compound & space group & method & result & lab value \\
\hline
double perovskite Ba$_{2}$ScSbO$_{6}$ & - & r2SCAN & calculated least direct gap 4.19 eV & band gap 4.2 eV (powder, diffuse reflectance) \\
Rb$_{2}$ReF$_{6}$ & #225 & r²SCAN+rVV10 & calculated least direct gap 2.67 eV & - \\
silicon (Si) & - & PBE & shear modulus 62 GPa; Young's modulus 151 GPa & shear modulus 65.97 GPa (298 K, quasi-isotropic), Young's modulus 179 GPa (diamond cubic, 298 K) \\
GdReO$_{4}$Br$_{2}$ & #119 & r²SCAN+rVV10 & magnetic moment 0.00 μB per atom & - \\
BaSrPI & #160 & a fit to the RPA's screening (on r²SCAN's bands) & inverse range of the screening 1.15 Å⁻¹ & - \\
cubic perovskite strontium chromite & #221 & r²SCAN+U & largest atomic moment 1.72 μB; magnetisation 0.00 T; size of the spin polarisation at Fermi level 0.0 %; lead of parallel spins over the best other order -44 meV per magnetic atom & SrCrO3 (tetragonal perovskite, P4/mmm): ordered moment 0.8 μB (for Cr, minority tetragonal phase) \\
KNaNi$_{2}$F$_{6}$ & #26 & r2SCAN & largest atomic moment 1.68 μB; magnetisation 0.00 T; lead of parallel spins over the best other order -90 meV per magnetic atom & - \\
Ca$_{2}$PdWO$_{6}$ & #14 & r2SCAN & volume 12.2 Å³ per atom & - \\
Cm3O2Cl5 & P21/m & r²SCAN+rVV10 & largest atomic moment 6.39 μB; magnetisation 0.00 T; lead of parallel spins over the best other order -14 meV per magnetic atom & - \\
SrFeF$_{4}$ & #140 & r²SCAN+U & formation energy -3.34 eV per atom & - \\
Mn$_{2}$Fe$_{2}$Se$_{5}$ & #8 & r2SCAN & largest atomic moment 3.91 μB; magnetisation 0.00 T; lead of parallel spins over the best other order -381 meV per magnetic atom & - \\
He2MoS2 & P3m1 & HSE06 & calculated band gap 2.16 eV & - \\